Computed values

Compound  Symmetry  System  observed  Functional  Result
orthorhombic Al8IrNi2Rh4Ru  Imm2  -  -  r2SCAN meta-GGA  mean distance from Ir to its 8 nearest neighbours 2.574 Å
Hf$_{2}$Ge  I4/mcm, No. 140  scandium substitutional on hafnium, substitution level 1/16  -  HSE12s  density of states within about 0.4 eV of the Fermi level 0.362 states/eV per atom
Ti3AgS6  P-31c  -  -  HSE06 hybrid DFT  density of states within about 0.4 eV of the Fermi level 0.330 states/eV per atom
La$_{4}$Ti$_{3}$O$_{12}$  R$\bar{3}$, No. 148  manganese substitutional on titanium (site 2 of 2), substitution level 1/6  undoped La4Ti3O12 (R-3): band gap 3.95 eV (powder, diffuse reflectance onset)  HSE06 hybrid DFT  computed widest gap near the Fermi level 3.754 eV; computed gap between filled and empty levels 3.754 eV; net spin moment of the cell 3 μB